PtIrMn₂(001) (space group C2/m), slab thickness = 4.3 Å by revPBE (remark: not the ground state; doubtful: it includes the strain energy of another functional's geometry) -> surface energy 1.4 J/m2
MoWGeSi₃ (space group Amm2) by r2SCAN meta-GGA -> energy of formation -0.3 eV/atom
KTaO₃ (potassium metatantalate) (space group P4/mmm), neutral K vacancy, 30-atom simulation cell, -1% equibiaxial strain parallel to (001) by DFT (PBE) (remark: doubtful: the moment doesn't fit the electron count, so bands are partly filled on this k-mesh) -> theoretical widest gap near the Fermi level 2.208 eV, theoretical gap between filled and empty levels 0.000 eV; vs experiment: undoped KTaO3 (Pm-3m): band gap 3.6 eV (powder, diffuse reflectance absorption spectroscopy)
MgAu2Al (space group P63/mmc) by EAM (force field) -> volume 19 Å³/atom
Pb2TeSe (space group Pmc21), (110) surface, 9.6 Å film by DFT (PBEsol) -> electron affinity 4.1 eV
CaZrS₃ (calcium zirconium sulfide) (space group Pnma), (010) facet, slab thickness = 5.5 Å by HSE06@PBE -> theoretical smallest direct gap 2.936 eV
WZ aluminium arsenide, neutral H in an interstitial position, 36-atom simulation cell by DFT (PBE) -> theoretical widest gap near the Fermi level 1.548 eV, theoretical gap between filled and empty levels 0.000 eV; vs experiment: undoped AlAs (zincblende, F-43m): band gap 2.15 eV (300 K, indirect, excitonic gap, photoluminescence)
Al₅Cu₃Ni₂(110) (space group P4/mmm), slab thickness = 6.2 Å by DFT (PBE) -> density of states within about 0.2 eV of the Fermi level 0.354 states/eV per atom
Mg5ZnO6 (space group Cmmm), (010) surface, 19.0 Å film by HSE06 hybrid DFT -> theoretical smallest direct gap 4.980 eV
orthorhombic copper diselenide, S dopant on a Se site, 12.5% S substitution by DFT (PBE) -> density of states within about 0.4 eV of the Fermi level 0.490 states/eV per atom
ZnCd₂Se₃ (space group I4̄m2) by DFT (PBE) -> energy of formation -0.6 eV/atom
B27 titanium monosilicide(100), slab thickness = 6.5 Å by PBE+D2 -> work function 3.0 eV
TiPdSi2 (space group Pmc21), (010) surface, 14.3 Å film by optB88-vdW -> work function 4.7 eV
ordered Ga₀.₅Al₀.₅Sb(112̄0) (space group R3m), slab thickness = 13.2 Å by PBEsol+D3 -> theoretical smallest direct gap 0.798 eV
GeSc2Te4 (space group I-4m2) by DFT (PBEsol) -> theoretical gap between filled and empty levels 0.086 eV
KPbP (space group Imma) by DFT-LDA (remark: doubtful: the cell and its end members may not have kept one structure) -> energy of mixing from KPb2 and KP2 in the Fd-3m structure -15.85 meV/atom